Computed values

Tl2TeI6 [P21/c, monoclinic]
functional: PBE
energy of formation: -0.4 eV per atom

CsUSbO6 [Imma]
functional: r2SCAN
energy of formation: -2.5 eV per atom

Al5Co11W4 [I4/m, tetragonal]
functional: r2SCAN
energy of formation: -0.2 eV per atom

GaFe2Mn4Ge [P-4m2, tetragonal]
functional: r2SCAN
energy of formation: -0.1 eV per atom

V3AsN [Cmcm]
functional: PBE
energy of formation: -0.8 eV per atom

Be2Co2Lu [I4/mmm, tetragonal]
functional: PBE
energy of formation: -0.2 eV per atom

Ba2HfReO6 [P4/mmm]
functional: r2SCAN
energy of formation: -3.0 eV per atom

Pt3Ti5C [P63/mcm, hexagonal]
functional: r2SCAN
energy of formation: -0.9 eV per atom

antiperovskite Sr3SbN [Pm-3m, cubic]
functional: r2SCAN
energy of formation: -1.1 eV per atom

Al3Pt2La [Cmcm, orthorhombic]
functional: r2SCAN
energy of formation: -1.0 eV per atom

zinc tungstate (ZnWO4) [Fd-3m, cubic]
functional: HSE06
energy of formation: -1.9 eV per atom
experiment: ZnWO4 (P2/c): formation enthalpy -1231 kJ/mol (298 K, Kubaschewski's thermochemical tables)

Cs2SrCaBr6 [C2/m]
functional: optB86b-vdW
energy of formation: -2.1 eV per atom

Ag5AsSe4I2 [Amm2, orthorhombic]
functional: r²SCAN+rVV10
energy of formation: -0.1 eV per atom

In2Rh3La [P6/mmm, hexagonal]
functional: r2SCAN
energy of formation: -0.6 eV per atom

Pd3Y4 [C2/m, monoclinic]
functional: r2SCAN
energy of formation: -0.8 eV per atom

RuTiP [Pnma, orthorhombic], no spin
functional: r2SCAN
energy of formation: -1.1 eV per atom

Fe9Si3O16 [C2, monoclinic]
functional: r2SCAN
energy of formation: -1.9 eV per atom

MoReRuB [Amm2]
functional: r2SCAN
energy of formation: -0.2 eV per atom

Nd3CNCl2 [Cm, monoclinic]
functional: r²SCAN+rVV10
energy of formation: -1.7 eV per atom

NiSc4Si5 [Pmmn, orthorhombic]
functional: r2SCAN
energy of formation: -0.8 eV per atom

BeSe [P42/mnm]
functional: HSEsol
energy of formation: -0.9 eV per atom

IrNiBa2O6 [P63mc, hexagonal]
functional: r2SCAN
energy of formation: -1.9 eV per atom

lithium nitridoborate (Li3BN2) [C2/m, monoclinic]
functional: r2SCAN
energy of formation: -0.9 eV per atom
experiment: Li3BN2 (P42/mnm): formation enthalpy -534 kJ/mol, or -0.923 eV per atom (give or take 0.029)

CdBaSi [P63/mmc, hexagonal]
functional: r2SCAN
energy of formation: -0.4 eV per atom